First-principles data

InGaN₂ in P4/nmm / PBE / average volume per atom 12 Å^3/atom
NiPdPtFe in Pmmm, (010) biaxial strain, ε = +0.75% / PET-OMat-S (machine-learned potential) / average volume per atom 14 Å^3/atom
lanthanum tantalate (LaTaO₄) in Cmc2₁ / MACE-MPA-0 (machine-learned potential) / average volume per atom 14 Å^3/atom [lab value: volume = 13.63 Å³/atom (diffraction)]
zinc silicon nitride (ZnSiN₂) in R3m, (0001) biaxial strain, ε = -0.8% / PET-OMAD-S (machine-learned potential) / average volume per atom 10 Å^3/atom
titania (TiO₂) in Fd3̄m / r2SCAN / average volume per atom 24 Å^3/atom [lab value: TiO2 (P42/mnm): volume = 10.41 Å³/atom (diffraction)]
Mn2PtPd3Ni6 in Pmm2 / MACE-MPA-0 (machine-learned potential) / average volume per atom 13 Å^3/atom
Ga2PAs in Pmn21, +0.8% uniaxial strain along [010] / PBEsol / average volume per atom 21 Å^3/atom
Al₃Zr₄ in P6/mmm / PBEsol / average volume per atom 19 Å^3/atom
Cu₅Ni in C2/m, (001) biaxial strain, ε = -2% / PET-OMAD-S (machine-learned potential) / average volume per atom 11 Å^3/atom
PbZrN2 in P3m1 / LDA / average volume per atom 19 Å^3/atom
HfWO5 in Pmm2 / PBEsol / average volume per atom 14 Å^3/atom
V₂Ta₂C₃Si in R3m / PBE / average volume per atom 12 Å^3/atom